Calculated properties

PBEsol run on Sn4As3 [R-3m, no. 166] finished: volume = 24.7 Å³ per atom [experiment: volume = 24.76 Å³/atom (diffraction)]
SCAN run on SrCd2Sb2 [P-3m1, no. 164] finished: volume = 30.1 Å³ per atom [experiment: volume = 30.04 Å³/atom (diffraction)]
LDA run on cubic GaV4Se8 finished: volume = 18.6 Å³ per atom [experiment: volume = 20.02 Å³/atom (diffraction)]
vdW-DF-cx run on gray As finished: lattice constant a = 3.787 Å, lattice constant c = 10.237 Å [experiment: a = 3.76, c = 10.55 Å (α (A7), hexagonal axes)]
r2SCANh run on hedenbergite (CaFeSi2O6) finished: formation energy = -2.88 eV per atom [experiment: formation enthalpy = -2839.9 kJ/mol (hedenbergite, 298 K)]
PET-OMat (a learned potential that was trained on PBE), at its own relaxed structure and not DFT's run on corundum-type Rh2O3 finished: volume = 10.8 Å³ per atom
BLYP run on Ba5Nb4O15 [P-3m1] finished: volume = 15.3 Å³ per atom [experiment: volume = 14.28 Å³/atom (298 K, diffraction)]
BEEF-vdW run on Li2GeO3 [Cmc21] finished: formation energy = -2.01 eV per atom
HSE06+D3 run on CuAl2O4 [Fd-3m] (remark: in its own antiferromagnetic order) finished: net magnetic moment = 0.00 μB per atom
r2SCANh run on hexagonal ReB2 finished: elastic constant C33 = 1109 GPa, elastic constant C44 = 287 GPa, elastic constant C66 = 262 GPa [experiment: C33 = 1023 GPa (hexagonal ReB2 type, 295 K, resonant ultrasound spectroscopy), C44 = 269 GPa (hexagonal ReB2 type, 295 K, resonant ultrasound spectroscopy), C66 = 241 GPa (hexagonal ReB2 type, 295 K, resonant ultrasound spectroscopy)]
PBE+D3 run on BaV6O11 [P63/mmc, no. 194] finished: isotropic shear modulus = 88.0 GPa, isotropic Young's modulus = 228 GPa, isotropic Poisson's ratio = 0.295
r2SCAN run on cubic CoSe2 [Pa-3, no. 205] finished: longitudinal speed of sound = 4.86 km/s, transverse speed of sound = 2.81 km/s, Debye temperature = 361 K [experiment: Debye temperature = 345 K (calorimetric, low-temperature specific heat)]
vdW-DF2 run on spinel CuRh2S4 [Fd-3m] finished: lattice constant a = 10.182 Å [experiment: a = 9.79 Å (cubic spinel, ceramic, X-ray diffraction)]
vdW-DF-cx run on TiS3 [P21/m, no. 11] finished: lattice constant a = 4.937 Å, lattice constant b = 3.374 Å, lattice constant c = 8.731 Å, cell angle β = 97.35 degrees [experiment: a = 4.948, b = 3.379, c = 8.748 Å (single crystal, single-crystal X-ray diffraction, on the paper's own axes)]
LAK run on CuAu-I-type MnPt finished: spin moment of Mn = 4.15 μB [experiment: ordered moment = 4.3 μB (for Mn, atomically ordered)]
HSE06 run on Fe2BP3O12 [P63/m] finished: theoretical least direct gap = 4.19 eV
vdW-DF3-opt2 run on NiNb2O6 [Pbcn, no. 60] (remark: in its own antiferromagnetic order) finished: net magnetic moment = 0.00 μB per atom
r2SCANh run on AlB2-type CrB2 finished: bulk modulus = 218 GPa [experiment: bulk modulus = 240.2 GPa (single crystal, 300 K, rectangular parallelepiped resonance)]
SCAN run on L10 PtHg finished: formation energy = 0.07 eV per atom
LDA run on β-GaN finished: lattice constant a = 4.455 Å [experiment: a = 4.53 Å (zincblende)]
PBE+D3 run on SmAlO3 perovskite finished: isotropic shear modulus = 116 GPa, isotropic Young's modulus = 288 GPa, isotropic Poisson's ratio = 0.244, elastic constant C11 = 288 GPa, elastic constant C12 = 104 GPa, elastic constant C13 = 112 GPa [experiment: shear modulus = 123 GPa (perovskite, isotropic aggregate)]
BLYP run on Nb3Br8 [R-3m] (remark: it relaxed far from the starting structure; the highest of several in any direction) finished: LO phonon at Γ = 278 cm⁻¹
revTPSS run on C [Fd-3m, no. 227] (remark: without LO-TO splitting) finished: highest zone-center phonon frequency = 1301 cm⁻¹ [experiment: highest zone-centre phonon = 1332 cm⁻¹ (diamond, single crystal, Raman)]
HSE06 run on In4Se3 [Pnnm, no. 58] finished: theoretical least direct gap = 0.82 eV [experiment: band gap = 0.65 eV]